First-principles data

cubic Mg2Si, +2% biaxial strain in the (111) plane, other dimensions held by DFT (PBEsol) => energy difference ΔE with respect to the unstrained lattice 7.183 meV/atom, average in-plane normal stress (+ tensile, − compressive) 2.616 GPa
Hf2NbVN2 (Pm) by DFT (PBEsol) => average volume per atom 13.3 Å3/atom
Y2PtSi (#38) by PET-OMAD-S (machine-learned potential) => isotropic shear modulus μ (Hill approximation) 41.55 GPa, isotropic Young's modulus in the Voigt–Reuss–Hill (VRH) scheme 108.5 GPa, Voigt-Reuss-Hill Poisson ratio ν_VRH 0.306, polycrystalline longitudinal elastic wave velocity v_l 4.404 km/s, isotropic aggregate V_S 2.328 km/s, θ_D from the mean sound velocity 277.7 K
In6N3PAs2 (#157) by PET-MAD-S 1.6 (machine-learned potential) => isotropic shear modulus μ (Hill approximation) 33.71 GPa, isotropic Young's modulus in the Voigt–Reuss–Hill (VRH) scheme 89.19 GPa, elastic modulus C11 131.0 GPa, elastic modulus C12 60.08 GPa, elastic modulus C13 52.60 GPa, elastic modulus C33 165.2 GPa
ordered Hf0.5Ti0.5B2 (#191) by DFT (r2SCAN) => average volume per atom 9.2 Å3/atom
CrAg3Te4 (P-43m) by BLYP => average DOS within approximately ±0.2 eV of the Fermi level 0.514 states/eV per atom, spin polarisation near the Fermi level 43.65 %, largest single-site spin moment (m_max) 2.050 μB
ordered RbMgAs0.5Sb0.5 (#99) by DFT (PBEsol) => hole effective mass (harmonic mean over directions) 0.508 mₑ, isotropic shear modulus μ (Hill approximation) 15.62 GPa, isotropic Young's modulus in the Voigt–Reuss–Hill (VRH) scheme 38.38 GPa, elastic modulus C11 57.56 GPa, elastic modulus C12 7.82 GPa
ordered BaScAgTe2.5Se0.5 (#38) by r2SCAN+D3(BJ)-ATM => average volume per atom 29.4 Å3/atom
RbNaCdF6 (#149) by CHGNet 0.3.0 (machine-learned potential) => average volume per atom 19.8 Å3/atom
Au2InSnSb2 (#160) by hybrid DFT (HSE06) => formation energy from the elements -0.04 eV per atom
Ba3SrLi3AgAs4 (#8) by DFT (PBEsol) => bulk modulus K 43 GPa
3R-NbS2, -0.5% biaxial strain in the (0001) plane by HSEsol => calculated energy gap 0.00 eV; vs lab value: unstrained NbS2 (2H, P63/mmc): band gap = 0 eV (a metal, no gap)
Hf2NbGa (#123) by DFT (PBEsol) => lowest optical-branch frequency at the BZ center (negative for an imaginary mode) 102.7 cm^-1, ab-plane electron-phonon resistivity at room temperature 30.09 uOhm cm, phonon contribution to the c-axis resistivity at room temperature 98.39 uOhm cm, electron-phonon coupling constant λ 0.806, electronic MFP λ_e (T = 300 K) 2.586 nm
Y2SnTe4 (#12) by hybrid DFT (HSE06) => formation energy from the elements -1.26 eV per atom
NbRuCo2 (#123), +4.5% shear strain between [001] and [110] by DFT (r2SCAN) (remark: without LO-TO splitting) => highest phonon wavenumber at q = 0 (without LO–TO splitting) 254 cm^-1
4H-Ge, -0.8% uniaxial strain along [11-20] by PET-OMat-S (machine-learned potential) (remark: without LO-TO splitting) => highest phonon wavenumber at q = 0 (without LO–TO splitting) 280 cm^-1; vs lab value: unstrained Ge (diamond, Fd-3m): highest zone-centre phonon = 300.7 cm⁻¹ (single crystal, 298 K, Raman scattering)
Zn6Se5S (#157) by DFT (r2SCAN) => ρ 5.107 g/cm3, mean nearest-neighbor separation 2.404 Å, a 6.870 Å, c-axis length 6.515 Å, average bond length from S to its 4 closest atoms 2.348 Å, average bond length from Se to its 4 closest atoms 2.452 Å
ordered Ag2ZnIn0.5Ga0.5 (#65), +1.5% uniaxial strain along [001] by rMS-RPBEl (remark: doubtful: it relaxed to a cell whose proportions differ from the given one's by over 8%) => average DOS within approximately ±0.2 eV of the Fermi level 0.257 states/eV per atom, energy difference ΔE with respect to the unstrained lattice -0.698 meV/atom, uniaxial stress σ (positive in tension) -0.361 GPa
CuC2N2S2 (#2) by HISS (remark: not the ground state) => magnetization M 0.14 μB/atom
CdZn4S4Te (R3m) by DFT (PBEsol) (remark: without LO-TO splitting) => highest phonon wavenumber at q = 0 (without LO–TO splitting) 333 cm^-1
Zn6HgS6Se (#160) by TASK => calculated energy gap 2.04 eV
Cd3S2Se (Cmc21) by Stillinger-Weber (force field) => average volume per atom 25.8 Å3/atom
ZrAgCu (#107) by AM05 => average DOS within approximately ±0.2 eV of the Fermi level 0.529 states/eV per atom, average v_F 2.785 10⁵ m/s
In3Al3NP5 (#156), +1.5% uniaxial strain along [1-100], other dimensions held by DFT (r2SCAN) => lowest optical-branch frequency at the BZ center (negative for an imaginary mode) 40.03 cm^-1
ordered Ga0.5Al0.5As0.5Sb0.5 (#156), -3.6% biaxial strain in the (0001) plane by DFT (r2SCAN) => a 4.013 Å, c-axis length 6.987 Å, ρ 4.999 g/cm3, mean nearest-neighbor separation 2.476 Å, minimum first-shell distance around Sb 2.549 Å, maximum first-shell bond length around antimony 2.672 Å
Sr2V2O7 (#12) by rev-vdW-DF2 => formation energy from the elements -2.97 eV per atom
ordered Sn0.25Si0.75 (#63), -2.25% biaxial strain in the (100) plane, other dimensions held by hybrid DFT (HSE06) => average DOS within approximately ±0.2 eV of the Fermi level 0.145 states/eV per atom
Sn6SiO8 (F-43m) by DFT (r2SCAN) => average volume per atom 18.5 Å3/atom; vs lab value: Sn6SiO8 (P63mc): volume = 18.77 Å³/atom (diffraction)
ordered TiSb0.5P0.5 (#194), on the lattice of Zr2SbP by DFT (PBEsol) => average DOS within approximately ±0.2 eV of the Fermi level 0.501 states/eV per atom
K2PBr5 (#107), on the lattice of K2PCl5 by DD-RSH-CAM => calculated energy gap 3.78 eV
HfSi3CGe3 (Pmm2) by hybrid DFT (HSE06) => average volume per atom 19.6 Å3/atom
SrCoO6I (#149), on the lattice of SrRhO6I by hybrid DFT (HSE06) (remark: without LO-TO splitting) => highest phonon wavenumber at q = 0 (without LO–TO splitting) 706 cm^-1